Simulation summary

r2SCAN+rVV10 predicts that Sr3Ac2Sn4 (Pnma) (no spin) has a formation energy of -0.88 eV per atom.

r2SCAN meta-GGA gives D019 Co<sub>3</sub>Pt a formation energy of -0.12 eV per atom.

r2SCAN meta-GGA predicts that tetragonal LiHf<sub>3</sub>N<sub>4</sub> (I4/mmm) has a formation energy of -1.81 eV per atom.

r2SCAN+rVV10 gives orthorhombic ordered Rb<sub>0.75</sub>Na<sub>0.25</sub>Pb (Cmcm) a formation energy of -0.33 eV per atom.

r2SCAN meta-GGA gives rhombohedral RbBiTe<sub>2</sub> (R-3m) a formation energy of -0.73 eV per atom.

r2SCAN meta-GGA gives monoclinic Ba<sub>3</sub>HfSn<sub>12</sub>O<sub>16</sub> (Pm) a formation energy of -1.74 eV per atom.

r2SCAN meta-GGA predicts that rhombohedral LaPt<sub>6</sub>B<sub>2</sub> (R-3m) has a formation energy of -0.73 eV per atom.

r2SCAN+U+rVV10 predicts that LiNbO3-type manganese metastannate has a formation energy of -1.98 eV per atom.

r2SCAN meta-GGA gives orthorhombic Ca<sub>7</sub>Pb<sub>3</sub>O<sub>2</sub> (Cmmm) a formation energy of -1.50 eV per atom.

r2SCAN+rVV10 gives cubic Gd<sub>3</sub>CuO<sub>6</sub> (Ia-3) a formation energy of -2.83 eV per atom.

r2SCAN meta-GGA gives hexagonal ThCu<sub>3</sub> (P6<sub>3</sub>/mmc) a formation energy of -0.09 eV per atom.

r2SCAN meta-GGA predicts that orthorhombic Ta<sub>3</sub>Ga (Cmcm) has a formation energy of -0.11 eV per atom.

r2SCAN meta-GGA predicts that orthorhombic YFeAl<sub>4</sub> (Pmma) has a formation energy of -0.39 eV per atom.

DFT (PBEsol) predicts that Sr16MoSi7O32 (P1) has a formation energy of -3.02 eV per atom.

r2SCAN+rVV10 gives rhombohedral ordered Hg<sub>0.5</sub>Cd<sub>0.5</sub>Te (R3m) a formation energy of -0.34 eV per atom.

r2SCAN0 gives rhombohedral Pd<sub>8</sub>Pt<sub>7</sub>TiF<sub>48</sub> (R-3) a formation energy of -1.84 eV per atom.

r2SCAN+U gives tetragonal potassium tetraperoxochromate(V) (I-42m) a formation energy of -1.30 eV per atom.

HSE06 hybrid DFT gives tetragonal Ca<sub>8</sub>ZrTi<sub>7</sub>O<sub>24</sub> (I4/m) a formation energy of -3.26 eV per atom.

r2SCAN+U gives V6O11 (P-1) a formation energy of -2.49 eV per atom. As measured, it has a formation enthalpy of -4099 kJ/mol (powder, 298.15 K, combustion calorimetry).

r2SCAN meta-GGA predicts that triclinic NaLaPdO<sub>3</sub> (P-1) has a formation energy of -2.05 eV per atom.

r2SCAN meta-GGA predicts that orthorhombic Sr<sub>3</sub>Pt<sub>2</sub>Ga (Pnma) has a formation energy of -0.80 eV per atom.

r2SCAN meta-GGA predicts that triclinic Ga<sub>2</sub>Si<sub>2</sub>O<sub>7</sub> (P-1) has a formation energy of -2.55 eV per atom.

r2SCAN+rVV10 gives Ca2Ta2O7 (Fd-3m) a formation energy of -3.36 eV per atom.

r2SCAN meta-GGA predicts that Tm2Be2GeO7 (P-421m) has a formation energy of -3.15 eV per atom.

HSE06 hybrid DFT predicts that walstromite (BaCa<sub>2</sub>Si<sub>3</sub>O<sub>9</sub>) has a formation energy of -3.13 eV per atom.

r2SCAN meta-GGA gives Y3GaSi3 (Cmcm) a formation energy of -0.79 eV per atom.

r2SCAN meta-GGA predicts that trigonal BaSn<sub>3</sub>O<sub>4</sub> (P-3m1) has a formation energy of -1.67 eV per atom.

optB86b-vdW predicts that ThNF (R-3m) has a formation energy of -2.99 eV per atom.

r2SCAN meta-GGA predicts that triclinic ordered Ga<sub>1.5</sub>Al<sub>0.5</sub>O<sub>3</sub> (P-1) has a formation energy of -2.39 eV per atom.

r2SCAN+rVV10 gives orthorhombic GdTeI (Pmmn) a formation energy of -1.62 eV per atom.

r2SCAN meta-GGA gives orthorhombic Tb<sub>2</sub>AlTe (Cmcm) a formation energy of -1.07 eV per atom.

r2SCAN meta-GGA predicts that tetragonal Y<sub>2</sub>NiAl<sub>4</sub>Ge<sub>2</sub> (I4/mmm) has a formation energy of -0.69 eV per atom.